Relaxed structures from a DFT study of interstitial Pd in ZrSiO4 (I41/amd)

They can include metastable forms and reference structures, such as a clean host or a free molecule. Learned potentials proposed many of the starting structures, and made any amorphous part.

A periodic cell (O168PdSi42Zr42, charge +1, atomic moments summing to 1 μB), relaxed in r2SCAN:
253
Lattice="-13.2452 0 5.988 -6.6226 -13.2452 0 3.3113 3.3113 14.9701" pbc="T T T"
O -4.531 -8.272 0.324
Si -3.313 -4.952 0.744
O -6.663 -10.333 1.145
O -6.985 -12.761 1.227
O -9.933 -12.802 1.815
O -3.311 -6.17 1.819
O -3.315 -3.736 1.821
Si -6.623 -4.95 2.248
Zr -3.337 -1.649 2.249
Si -6.756 -11.473 2.278
O -7.841 -8.276 2.673
O -5.404 -8.271 2.671
O -1.231 -1.707 2.665
O -5.411 -1.645 2.672
O -12.033 -11.589 3.308
O -5.468 -11.511 3.315
O -7.843 -4.959 3.318
O -5.403 -4.956 3.319
O -7.906 -11.47 3.385
Si -6.622 -8.268 3.748
Zr -9.931 -4.976 3.734
Zr -3.315 -4.952 3.746
Si -6.63 -1.651 3.744
Zr -9.968 -11.58 3.758
O -9.913 -2.886 4.142
O -9.954 -9.496 4.168
O -9.938 -7.06 4.168
O -3.317 -7.046 4.168
O -3.316 -2.867 4.168
O -3.306 -0.429 4.164
O -13.228 -9.502 4.808
O -6.615 -9.483 4.83
O -13.247 -7.068 4.81
O -6.624 -7.048 4.817
O -6.618 -2.871 4.814
O -6.628 -0.433 4.818
O -0.003 -0.428 4.774
Zr -13.211 -11.587 5.222
Si -9.939 -8.28 5.242
Zr -13.25 -5 5.225
Zr -6.621 -4.963 5.241
Si -9.918 -1.692 5.236
Si -3.304 -1.648 5.239
Zr -6.636 -11.577 5.265
O -15.272 -11.472 5.597
O -11.147 -11.592 5.673
O -8.714 -11.597 5.688
O -17.712 -11.514 5.675
O -11.158 -4.971 5.668
O -8.715 -4.979 5.661
O -4.531 -4.961 5.665
O -2.093 -4.963 5.665
O -15.34 -8.28 6.308
O -11.157 -8.283 6.316
O -8.717 -8.286 6.311
O -4.535 -8.264 6.319
O -11.149 -1.796 6.302
O -8.703 -1.709 6.317
O -4.523 -1.648 6.31
O -2.083 -1.646 6.309
Si -16.418 -11.472 6.707
Zr -13.245 -8.292 6.737
Zr -6.627 -8.271 6.74
Si -9.932 -5.002 6.73
Si -3.312 -4.964 6.738
Zr -13.335 -1.771 6.719
Zr -6.596 -1.657 6.734
Si -9.931 -11.597 6.752
O -13.273 -3.796 7.145
O -13.24 -10.375 7.166
O -6.612 -10.372 7.166
O -13.247 -6.212 7.161
O -6.625 -6.185 7.162
O -6.619 -3.747 7.162
O -6.625 0.434 7.167
O 0.014 0.436 7.157
Pd -11.592 0.228 7.475
O -9.936 -10.376 7.817
O -16.514 -10.334 7.84
O -9.937 -6.212 7.808
O -3.313 -6.182 7.812
O -9.907 -3.796 7.826
O -3.308 -3.743 7.809
O -3.312 0.429 7.818
O -9.575 0.483 7.755
Si -13.23 -11.592 8.24
Zr -9.938 -8.293 8.235
Zr -3.317 -8.271 8.237
Zr -16.556 -8.236 8.24
Si -13.25 -5.002 8.239
Si -6.621 -4.967 8.235
Zr -3.296 -1.657 8.237
Si 0.008 1.652 8.238
Zr -9.844 -1.771 8.25
O -14.469 -8.279 8.662
O -12.028 -8.288 8.661
O -7.845 -8.282 8.658
O -5.405 -8.276 8.662
O -12.031 -1.78 8.667
O -7.806 -1.684 8.664
O -5.381 -1.653 8.658
O -1.209 -1.652 8.655
O -14.437 -11.559 9.336
O -12.012 -11.596 9.309
O -14.467 -4.977 9.309
O -12.024 -4.972 9.301
O -7.841 -4.971 9.309
O -5.402 -4.966 9.307
O -1.214 1.651 9.305
O 1.225 1.655 9.312
Si -13.247 -8.282 9.733
Si -6.626 -8.279 9.73
Zr -9.93 -4.999 9.742
Zr -3.311 -4.961 9.729
Si -13.262 -1.687 9.735
Si -6.588 -1.658 9.739
Si 0.011 -1.653 9.728
Zr -3.304 1.65 9.735
Zr -16.506 -11.549 9.762
O -9.95 -0.437 10.106
O -16.559 -9.484 10.17
O -9.938 -9.506 10.159
O -9.94 -7.069 10.157
O -3.307 -7.055 10.162
O -9.899 -2.881 10.158
O -3.304 -2.873 10.156
O -3.301 -0.436 10.158
O -13.245 -9.496 10.812
O -6.625 -9.497 10.805
O -13.247 -7.06 10.804
O -6.626 -7.06 10.804
O -13.264 -2.883 10.825
O -6.604 -2.875 10.809
O -6.612 -0.432 10.8
O 0.012 -0.433 10.8
Si -16.561 -8.258 11.237
Si -9.944 -8.287 11.229
Si -3.307 -8.276 11.228
Zr -13.249 -4.975 11.235
Zr -6.621 -4.967 11.227
Si -3.306 -1.654 11.23
Si -9.932 -1.639 11.213
Zr -6.602 1.66 11.236
Zr 0 1.658 11.228
O -17.768 -11.592 11.635
O -15.341 -11.585 11.65
O -11.153 -4.965 11.647
O -4.531 -4.957 11.649
O -2.091 -4.954 11.648
O -8.715 -4.974 11.65
O -4.526 1.656 11.653
O -2.088 1.66 11.654
O 2.093 1.685 11.666
O -15.34 -8.266 12.305
O -11.162 -8.279 12.301
O -8.725 -8.278 12.299
O -4.529 -8.276 12.305
O -2.089 -1.652 12.302
O -11.155 -1.645 12.279
O -8.713 -1.626 12.285
O -4.528 -1.649 12.3
Si -16.563 -11.585 12.729
Zr -13.251 -8.278 12.727
Zr -6.647 -8.271 12.717
Si -9.935 -4.963 12.722
Si -3.31 -4.948 12.716
Zr -13.241 -1.659 12.725
Zr -6.619 -1.654 12.723
Zr -0.001 -1.654 12.72
Si -3.308 1.661 12.726
O -6.627 -6.18 13.144
O -6.627 -3.743 13.146
O -6.628 0.438 13.149
O -0.017 0.439 13.141
O -13.252 -10.37 13.152
O -6.632 -10.364 13.152
O -13.246 -6.186 13.15
O -13.24 -3.747 13.154
O -16.564 -10.365 13.796
O -9.941 -10.365 13.794
O -9.94 -6.181 13.795
O -3.313 -6.173 13.784
O -9.933 -3.738 13.787
O -3.309 -3.735 13.796
O -9.938 0.44 13.797
O -3.314 0.442 13.797
Zr -9.944 -8.273 14.218
Zr -3.366 -8.237 14.192
Si -13.244 -4.967 14.224
Si -6.624 -4.961 14.219
Zr -9.93 -1.651 14.214
Zr -3.311 -1.64 14.22
Si -6.631 1.656 14.224
Si -0.034 1.656 14.212
O -14.472 -8.283 14.647
O -12.032 -8.281 14.649
O -7.859 -8.277 14.642
O -5.434 -8.241 14.616
O -12.017 -1.653 14.64
O -7.843 -1.657 14.639
O -5.403 -1.654 14.643
O -1.222 -1.644 14.646
O -14.464 -4.968 15.295
O -12.025 -4.968 15.295
O -7.843 -4.963 15.291
O -5.403 -4.958 15.29
O 1.184 1.63 15.288
O -7.85 1.656 15.298
O -5.413 1.658 15.297
O -1.241 1.663 15.293
Si -13.254 -8.283 15.717
Si -6.641 -8.27 15.712
Zr -9.934 -4.961 15.713
Zr -3.314 -4.924 15.713
Si -6.624 -1.656 15.713
Zr -9.935 1.66 15.726
Zr -3.325 1.664 15.716
O -16.554 -9.496 16.148
O -9.934 -9.495 16.133
O -9.932 -7.053 16.134
O -9.931 -2.869 16.136
O -3.31 -2.858 16.145
O -9.933 -0.428 16.147
O -3.316 -0.422 16.145
O -13.258 -9.499 16.797
O -13.256 -7.062 16.79
O -6.631 -7.053 16.785
O -13.24 -2.872 16.788
O -6.623 -2.874 16.789
O -6.63 -0.436 16.783
Si -9.938 -8.275 17.198
Zr -13.245 -4.96 17.212
Zr -6.626 -4.965 17.213
Si -9.933 -1.654 17.212
Zr -6.625 1.651 17.216
O -11.153 -4.971 17.637
O -8.714 -4.963 17.631
O -4.538 1.666 17.643
O -8.711 1.663 17.661
O -15.347 -8.283 18.309
O -11.154 -8.285 18.264
O -11.153 -1.664 18.285
O -8.716 -1.656 18.289
Zr -13.232 -8.269 18.689
Si -9.931 -4.973 18.705
Si -9.934 1.671 18.727
O -13.255 -6.174 19.124
O -13.246 -3.739 19.134
O -6.622 2.88 19.181
O -9.971 0.428 19.781
O -9.918 2.873 19.834
Si -13.248 -4.959 20.204
O -12.028 -1.653 20.63

A periodic cell (O64PdSi16Zr16, charge +1, atomic moments summing to 1 μB), relaxed in r2SCAN:
97
Lattice="6.6226 -6.6226 5.988 6.6226 6.6226 5.988 -6.6226 -6.6226 5.988" pbc="T T T"
O -1.225 -1.728 2.666
O 1.221 -1.674 2.658
Si -0.01 -1.663 3.741
Zr 3.342 1.678 3.77
O 3.299 -0.438 4.117
O 3.323 -2.876 4.162
O 0.038 -2.874 4.811
O -0.022 -0.422 4.784
Zr 0.045 -4.963 5.216
Si 3.308 -1.639 5.224
O 4.511 -4.936 5.626
O -2.021 -4.845 5.586
O 2.099 -4.979 5.656
O -4.466 -4.912 5.711
O 2.1 1.638 5.653
O 4.529 1.643 5.659
O 2.092 -1.637 6.298
O 4.534 -1.635 6.288
Si 3.314 -4.968 6.731
Si -3.146 -4.85 6.711
Zr 0.003 -1.651 6.732
Zr 6.625 -1.647 6.729
Si 3.308 1.645 6.735
Zr 6.534 4.852 6.699
O 6.596 -3.733 7.137
O 6.641 0.417 7.146
O 6.612 2.834 7.137
O -0.008 -6.18 7.153
O 6.232 -6.154 7.203
O 0.004 -3.737 7.164
Pd -4.99 -6.411 7.35
O -2.971 -6.146 7.746
O 3.325 -6.189 7.8
O -3.251 -3.715 7.84
O 3.309 -3.743 7.786
O 3.314 0.431 7.814
O 3.301 2.867 7.802
Zr -3.226 -8.383 8.24
Zr 3.303 -8.281 8.236
Si 0.002 -4.962 8.226
Zr 3.314 -1.663 8.223
Si 6.63 1.625 8.22
Si 6.521 -4.883 8.268
O 5.404 -1.654 8.649
O -1.194 -8.308 8.659
O 1.233 -8.268 8.652
O 1.226 -1.654 8.664
O 7.843 -1.663 8.658
O -1.218 -1.621 8.66
O -1.204 -4.954 9.322
O 1.22 -4.972 9.3
O 7.783 -4.888 9.332
O 5.411 1.637 9.276
O 7.854 1.656 9.285
O 5.353 -4.87 9.364
Si 0.027 -8.284 9.726
Zr 3.291 -4.973 9.734
Si 6.62 -1.652 9.728
Si 0.002 -1.644 9.728
Zr 9.934 1.639 9.731
Zr 3.332 1.651 9.703
O 3.287 -9.503 10.146
O 3.337 -2.886 10.112
O 3.323 -7.064 10.152
O 9.918 -2.878 10.16
O 3.303 -0.435 10.202
O 9.932 -0.437 10.161
O 0.016 -9.505 10.792
O 0.008 -7.064 10.791
O -0.045 -2.887 10.781
O 6.621 -2.858 10.819
O 0.017 -0.445 10.837
O 6.618 -0.425 10.792
Zr -0.051 -11.565 11.202
Si 3.313 -8.285 11.222
Zr 0.007 -4.988 11.209
Zr 6.613 -4.952 11.249
Si 3.32 -1.706 11.216
Si 9.904 -1.66 11.224
O 2.088 -4.967 11.655
O 4.529 -4.977 11.669
O 2.096 -8.282 12.299
O 4.537 -8.293 12.291
O 2.097 -1.868 12.277
O 4.536 -1.703 12.299
O 11.12 -1.692 12.294
O 8.698 -1.644 12.299
Si 3.309 -4.99 12.723
Zr 6.63 -1.649 12.714
O 6.64 -6.188 13.15
O 6.644 -3.747 13.161
O 3.302 -6.201 13.797
O 3.339 -3.79 13.821
Zr 3.312 -8.258 14.225
Si 6.643 -4.973 14.224
O 5.415 -4.976 15.295
O 7.845 -4.981 15.321

A periodic cell (O64PdSi16Zr16, charge +4), relaxed in HSE06 with forces of up to 0.13 eV/Å left:
97
Lattice="6.6226 -6.6226 5.988 6.6226 6.6226 5.988 -6.6226 -6.6226 5.988" pbc="T T T"
O -1.197 -1.715 2.64
O 1.274 -1.439 2.661
Si -0.023 -1.583 3.75
Zr 3.444 1.707 3.802
O 3.357 -0.439 4.129
O 3.349 -2.877 4.191
O 0.091 -2.827 4.767
O -0.033 -0.361 4.804
Zr 0.038 -4.944 5.206
Si 3.322 -1.625 5.253
O -2.095 -4.85 5.539
O 4.488 -4.989 5.649
O 2.089 1.655 5.562
O 2.081 -4.966 5.671
O 4.536 1.696 5.654
O -4.604 -5.116 6.105
O 2.097 -1.623 6.311
O 4.535 -1.621 6.322
Zr 6.403 4.799 6.63
Zr 0.008 -1.643 6.745
Zr 6.62 -1.626 6.747
Si 3.276 1.673 6.686
Si 3.286 -4.953 6.757
Si -3.093 -4.847 6.751
O -0.042 -6.163 7.133
O -0.006 -3.737 7.136
O 6.43 -3.738 7.09
O 6.636 0.44 7.137
O 6.69 2.859 7.137
O 6.357 -6.218 7.215
Pd -4.967 -6.475 7.483
O -3.046 -6.218 7.753
O 3.353 -6.163 7.835
O 3.317 -3.737 7.831
O 3.289 0.466 7.772
O 3.272 2.889 7.765
O -3.117 -3.738 7.878
Si 0.026 -4.952 8.211
Si 6.405 -4.847 8.217
Zr 3.304 -1.645 8.222
Si 6.655 1.638 8.215
Zr -3.092 -8.447 8.337
Zr 3.286 -8.247 8.252
O 1.251 -8.229 8.645
O 7.822 -1.686 8.637
O -1.223 -1.621 8.646
O -1.137 -8.308 8.675
O 5.387 -1.666 8.672
O 1.214 -1.624 8.657
O 7.917 -5.117 8.862
O -1.176 -4.989 9.318
O 1.231 -4.966 9.296
O 7.847 1.644 9.311
O 5.426 1.683 9.254
O 5.407 -4.85 9.429
Zr 3.382 1.682 9.586
Si 6.617 -1.662 9.731
Si -0.01 -1.625 9.715
Si 0.083 -8.273 9.751
Zr 3.276 -4.943 9.762
Zr 9.902 1.617 9.752
O 9.905 -0.439 10.142
O 3.256 -9.514 10.15
O 3.335 -7.06 10.153
O 9.875 -2.873 10.151
O 3.22 -2.827 10.2
O 3.345 -0.361 10.164
O 0.06 -9.496 10.805
O 0.029 -7.062 10.815
O -0.038 -2.877 10.777
O 6.679 -2.892 10.806
O -0.045 -0.439 10.838
O 6.599 -0.438 10.802
Zr -0.132 -11.538 11.167
Si 3.318 -8.284 11.225
Zr 0.032 -5.005 11.204
Si 3.334 -1.583 11.219
Si 9.851 -1.65 11.205
Zr 6.551 -4.941 11.37
O 2.087 -4.979 11.645
O 4.508 -4.94 11.702
O 2.112 -8.308 12.319
O 4.547 -8.289 12.284
O 4.509 -1.715 12.328
O 11.071 -1.685 12.281
O 8.684 -1.607 12.311
O 2.037 -1.439 12.307
Si 3.279 -4.985 12.742
Zr 6.649 -1.624 12.703
O 6.646 -6.156 13.184
O 6.662 -3.733 13.191
O 3.299 -6.183 13.819
O 3.243 -3.764 13.819
Zr 3.314 -8.247 14.209
Si 6.658 -4.95 14.27
O 5.398 -4.926 15.302
O 7.845 -4.967 15.394

A periodic cell (O64PdSi16Zr16, charge +3, net moment 1 μB), relaxed in HSE06 with forces of up to 0.15 eV/Å left:
97
Lattice="6.6226 -6.6226 5.988 6.6226 6.6226 5.988 -6.6226 -6.6226 5.988" pbc="T T T"
Pd 1.665 0.192 1.512
O -1.219 -1.732 2.663
O 1.233 -1.614 2.67
Si -0.02 -1.646 3.757
Zr 3.417 1.697 3.8
O 3.323 -0.45 4.121
O 3.351 -2.885 4.19
O 0.04 -2.861 4.818
O -0.02 -0.401 4.794
Zr 0.041 -4.967 5.22
Si 3.312 -1.635 5.25
O -2.046 -4.852 5.569
O 2.086 1.645 5.591
O 2.096 -4.974 5.674
O 4.507 -4.989 5.657
O 4.524 1.669 5.665
O -4.534 -5.001 5.88
O 2.09 -1.641 6.314
O 4.528 -1.62 6.32
Si -3.127 -4.828 6.716
Zr 6.617 -1.637 6.743
Si 3.275 1.657 6.715
Zr 6.451 4.803 6.684
Si 3.302 -4.964 6.76
Zr 0 -1.665 6.756
O -0.026 -6.183 7.15
O 6.475 -3.744 7.101
O 6.632 0.422 7.15
O 6.652 2.833 7.146
O 6.366 -6.211 7.235
O 0.003 -3.751 7.163
O -3.047 -6.186 7.739
O 3.344 -6.176 7.838
O 3.319 -3.746 7.832
O 3.28 0.45 7.799
O 3.273 2.873 7.793
O -3.17 -3.734 7.869
Si 0.017 -4.971 8.227
Si 6.422 -4.851 8.236
Zr 3.303 -1.651 8.232
Si 6.635 1.619 8.233
Zr -3.151 -8.44 8.311
Zr 3.286 -8.268 8.259
O 7.826 -1.687 8.646
O -1.167 -8.31 8.672
O 1.235 -8.256 8.652
O 5.392 -1.683 8.671
O -1.223 -1.637 8.668
O 1.215 -1.637 8.669
O 7.891 -5.075 8.968
O -1.19 -4.988 9.329
O 1.22 -4.981 9.315
O 5.408 1.65 9.274
O 7.842 1.64 9.316
O 5.386 -4.858 9.421
Si 0.052 -8.281 9.746
Si 6.619 -1.678 9.736
Si -0.005 -1.639 9.736
Zr 3.346 1.668 9.656
Zr 3.268 -4.956 9.767
Zr 9.912 1.615 9.759
O 3.267 -9.51 10.161
O 3.321 -7.063 10.161
O 9.891 -2.882 10.165
O 3.233 -2.848 10.195
O 3.349 -0.391 10.175
O 9.911 -0.447 10.16
O 0.033 -9.502 10.803
O 0.015 -7.068 10.813
O -0.027 -2.885 10.803
O 6.676 -2.911 10.803
O 6.604 -0.459 10.812
O -0.024 -0.449 10.855
Zr -0.087 -11.553 11.171
Si 3.31 -8.283 11.235
Zr 0.018 -5.008 11.219
Si 9.875 -1.661 11.226
Si 3.327 -1.614 11.231
Zr 6.565 -4.972 11.341
O 2.082 -4.981 11.661
O 4.511 -4.969 11.699
O 2.101 -8.3 12.322
O 4.535 -8.287 12.302
O 4.517 -1.733 12.327
O 11.094 -1.692 12.3
O 8.692 -1.632 12.319
O 2.064 -1.488 12.328
Si 3.286 -4.999 12.744
Zr 6.642 -1.65 12.712
O 6.63 -6.18 13.169
O 6.641 -3.753 13.175
O 3.295 -6.195 13.827
O 3.266 -3.78 13.824
Zr 3.313 -8.256 14.226
Si 6.638 -4.97 14.251
O 5.398 -4.953 15.306
O 7.832 -4.978 15.359

A periodic cell (O64PdSi16Zr16, charge +2), relaxed in HSE06 with forces of up to 0.12 eV/Å left:
97
Lattice="6.6226 -6.6226 5.988 6.6226 6.6226 5.988 -6.6226 -6.6226 5.988" pbc="T T T"
Pd 1.679 0.231 1.604
O 1.209 -1.874 2.689
O -1.226 -1.724 2.669
Si -0.009 -1.715 3.755
Zr 3.405 1.697 3.783
O 3.3 -0.453 4.123
O 3.366 -2.887 4.198
O 0.012 -0.435 4.764
O -0.021 -2.887 4.87
Zr 0.034 -4.981 5.234
Si 3.31 -1.639 5.251
O -4.463 -4.868 5.645
O -2.025 -4.868 5.599
O 2.085 1.647 5.601
O 2.106 -4.968 5.675
O 4.527 -4.978 5.661
O 4.515 1.658 5.66
O 2.089 -1.651 6.316
O 4.526 -1.612 6.322
Si -3.189 -4.83 6.679
Zr 6.619 -1.64 6.734
Si 3.276 1.658 6.722
Zr 6.496 4.818 6.731
Si 3.318 -4.955 6.756
Zr -0.004 -1.677 6.754
O 6.522 -3.743 7.1
O 6.611 2.813 7.134
O -0.013 -6.192 7.161
O 0.015 -3.754 7.183
O 6.632 0.413 7.158
O 6.367 -6.206 7.255
O 3.339 -6.166 7.836
O -3.028 -6.147 7.753
O -3.239 -3.725 7.841
O 3.321 -3.736 7.832
O 3.279 0.45 7.802
O 3.276 2.878 7.793
Si 0.014 -4.978 8.236
Si 6.43 -4.853 8.236
Zr 3.301 -1.637 8.242
Si 6.628 1.616 8.241
Zr -3.209 -8.422 8.304
Zr 3.294 -8.262 8.253
O 7.83 -1.682 8.647
O -1.186 -8.308 8.663
O 1.227 -8.265 8.651
O 5.394 -1.693 8.67
O -1.221 -1.647 8.68
O 1.213 -1.632 8.671
O 7.863 -5.039 9.052
O -1.191 -4.968 9.336
O 1.216 -4.986 9.324
O 5.409 1.644 9.29
O 7.843 1.639 9.317
O 5.371 -4.845 9.406
Si 0.031 -8.28 9.735
Si 6.621 -1.685 9.735
Si 0 -1.64 9.749
Zr 3.326 1.691 9.692
Zr 3.265 -4.945 9.767
Zr 9.922 1.623 9.762
O 3.31 -9.466 10.135
O 3.312 -7.037 10.163
O 9.909 -2.88 10.165
O 3.218 -2.841 10.208
O 3.351 -0.395 10.17
O 9.918 -0.447 10.163
O 0.015 -9.499 10.796
O 0.004 -7.066 10.806
O -0.003 -2.878 10.82
O 6.676 -2.917 10.799
O 6.606 -0.47 10.815
O -0.007 -0.443 10.859
Zr -0.034 -11.56 11.162
Si 3.313 -8.261 11.23
Zr 0.009 -5.001 11.229
Si 9.895 -1.66 11.232
Si 3.317 -1.601 11.242
Zr 6.58 -4.995 11.299
O 2.081 -4.971 11.672
O 4.514 -4.978 11.686
O 2.096 -8.286 12.307
O 4.528 -8.265 12.311
O 4.515 -1.726 12.325
O 11.114 -1.684 12.305
O 8.699 -1.638 12.315
O 2.077 -1.454 12.358
Si 3.296 -4.997 12.743
Zr 6.633 -1.663 12.716
O 6.612 -6.19 13.142
O 6.623 -3.764 13.152
O 3.295 -6.196 13.825
O 3.296 -3.782 13.823
Zr 3.311 -8.258 14.226
Si 6.619 -4.98 14.225
O 5.399 -4.971 15.301
O 7.824 -4.982 15.309

A periodic cell (O64PdSi16Zr16, charge +1, net moment 1 μB), relaxed in HSE06 with forces of up to 0.10 eV/Å left:
97
Lattice="6.6226 -6.6226 5.988 6.6226 6.6226 5.988 -6.6226 -6.6226 5.988" pbc="T T T"
Pd 1.669 0.215 1.629
O 1.21 -1.851 2.688
O -1.222 -1.702 2.666
Si -0.01 -1.702 3.754
Zr 3.366 1.682 3.771
O 3.296 -0.45 4.128
O 3.354 -2.882 4.182
O 0.006 -0.438 4.777
O -0.023 -2.881 4.86
Zr 0.022 -4.972 5.235
Si 3.309 -1.644 5.242
O 4.51 -4.953 5.642
O -4.466 -4.901 5.646
O -2.04 -4.87 5.603
O 2.094 1.643 5.633
O 2.096 -4.973 5.665
O 4.516 1.647 5.659
O 2.089 -1.654 6.311
O 4.526 -1.623 6.315
Si 3.309 -4.962 6.743
Si -3.201 -4.879 6.704
Zr -0.003 -1.663 6.747
Zr 6.621 -1.636 6.734
Si 3.291 1.65 6.735
Zr 6.535 4.858 6.727
O 6.562 -3.719 7.127
O 6.595 2.83 7.134
O -0.011 -6.185 7.165
O 6.29 -6.141 7.214
O 0.004 -3.747 7.18
O 6.632 0.424 7.156
O 3.317 -6.177 7.821
O -2.942 -6.146 7.773
O -3.283 -3.734 7.838
O 3.307 -3.741 7.81
O 3.294 0.439 7.814
O 3.29 2.87 7.804
Zr 3.302 -8.273 8.246
Si -0.001 -4.968 8.239
Zr 3.307 -1.651 8.239
Si 6.624 1.632 8.235
Zr -3.22 -8.396 8.27
Si 6.46 -4.854 8.256
O -1.185 -8.316 8.66
O 1.231 -8.269 8.655
O 5.401 -1.67 8.663
O 7.834 -1.659 8.655
O -1.219 -1.637 8.676
O 1.215 -1.639 8.667
O 1.211 -4.979 9.319
O -1.195 -4.938 9.348
O 7.774 -4.92 9.26
O 5.409 1.645 9.293
O 7.843 1.655 9.307
O 5.336 -4.85 9.384
Si 0.029 -8.284 9.734
Si 6.621 -1.661 9.736
Si 0.002 -1.64 9.745
Zr 9.927 1.633 9.748
Zr 3.321 1.67 9.713
Zr 3.269 -4.961 9.755
O 3.311 -9.477 10.137
O 3.313 -7.051 10.161
O 3.275 -2.869 10.155
O 9.919 -2.878 10.161
O 3.332 -0.427 10.181
O 9.926 -0.445 10.164
O 0.015 -9.499 10.802
O 0.002 -7.065 10.802
O -0.014 -2.874 10.813
O 6.645 -2.876 10.817
O 6.613 -0.444 10.812
O 0.009 -0.443 10.856
Zr -0.035 -11.567 11.197
Si 3.313 -8.274 11.23
Zr 0.002 -4.986 11.227
Si 3.319 -1.661 11.231
Si 9.908 -1.662 11.232
Zr 6.603 -4.971 11.255
O 2.084 -4.967 11.669
O 4.521 -4.985 11.677
O 2.094 -8.284 12.305
O 4.526 -8.276 12.312
O 2.093 -1.67 12.32
O 4.532 -1.724 12.31
O 11.124 -1.687 12.304
O 8.705 -1.646 12.311
Si 3.306 -4.997 12.737
Zr 6.632 -1.659 12.72
O 6.622 -6.188 13.14
O 6.633 -3.76 13.151
O 3.295 -6.202 13.816
O 3.324 -3.79 13.826
Zr 3.309 -8.267 14.227
Si 6.627 -4.978 14.223
O 5.409 -4.979 15.304
O 7.83 -4.983 15.312

A periodic cell (O64PdSi16Zr16), relaxed in HSE06 with forces of up to 0.14 eV/Å left:
97
Lattice="6.6226 -6.6226 5.988 6.6226 6.6226 5.988 -6.6226 -6.6226 5.988" pbc="T T T"
O 1.213 -1.854 2.685
O -1.214 -1.67 2.658
Si -0.005 -1.683 3.745
Zr 3.329 1.679 3.751
O 3.283 -0.438 4.134
O 3.345 -2.868 4.173
O 0.021 -0.429 4.777
O -0.031 -2.866 4.851
Zr 0.008 -4.953 5.238
Si 3.309 -1.636 5.237
O -2.061 -4.899 5.621
O 4.506 -4.926 5.625
O -4.457 -4.751 5.559
O 4.519 1.643 5.649
O 2.091 -4.959 5.658
O 2.096 1.647 5.667
O 2.093 -1.647 6.311
O 4.528 -1.619 6.308
Si 3.312 -4.951 6.729
Si -3.265 -4.877 6.702
Zr -0.002 -1.644 6.733
Zr 6.625 -1.64 6.731
Si 3.31 1.654 6.737
Zr 6.563 4.886 6.716
O 6.611 -3.712 7.143
O 6.575 2.837 7.128
O 0 -6.168 7.164
O 6.271 -6.117 7.168
O -0.001 -3.733 7.173
O 6.64 0.429 7.157
Pd -4.961 -6.448 7.467
O 3.313 -6.167 7.804
O -2.957 -6.111 7.804
O -3.298 -3.709 7.826
O 3.313 -3.732 7.796
O 3.317 0.443 7.819
O 3.313 2.879 7.802
Zr 3.312 -8.26 8.234
Si 0.001 -4.951 8.24
Zr 3.313 -1.642 8.234
Si 6.626 1.643 8.23
Zr -3.253 -8.358 8.253
Si 6.578 -4.883 8.265
O -1.193 -8.292 8.656
O 1.231 -8.266 8.656
O 7.838 -1.65 8.664
O -1.217 -1.619 8.66
O 1.218 -1.648 8.659
O 5.406 -1.636 8.654
O 1.222 -4.959 9.31
O -1.193 -4.926 9.344
O 5.375 -4.898 9.347
O 5.416 1.654 9.3
O 7.847 1.676 9.297
O 7.77 -4.766 9.407
Si 0.02 -8.275 9.73
Zr 3.305 -4.953 9.731
Si 0.002 -1.637 9.732
Si 6.617 -1.635 9.737
Zr 3.322 1.689 9.716
Zr 9.934 1.652 9.737
O 3.348 -9.445 10.112
O 3.344 -2.865 10.116
O 3.31 -7.032 10.153
O 9.935 -2.866 10.156
O 3.287 -0.427 10.192
O 9.927 -0.433 10.157
O -0.003 -9.489 10.8
O 0.007 -7.056 10.798
O -0.036 -2.869 10.795
O 6.588 -2.825 10.843
O 0.026 -0.438 10.834
O 6.623 -0.411 10.804
Zr -0.015 -11.565 11.216
Si 3.317 -8.257 11.219
Zr 0.002 -4.972 11.219
Zr 6.613 -4.936 11.24
Si 3.316 -1.682 11.223
Si 9.913 -1.653 11.226
O 4.519 -4.968 11.656
O 2.088 -4.944 11.66
O 2.096 -8.272 12.291
O 4.528 -8.258 12.302
O 2.097 -1.858 12.283
O 4.524 -1.668 12.311
O 11.125 -1.669 12.3
O 8.702 -1.642 12.301
Si 3.309 -4.978 12.726
Zr 6.621 -1.639 12.724
O 6.617 -6.18 13.137
O 6.622 -3.743 13.154
O 3.295 -6.192 13.8
O 3.359 -3.784 13.829
Zr 3.309 -8.261 14.223
Si 6.625 -4.969 14.219
O 5.415 -4.98 15.307
O 7.838 -4.977 15.289
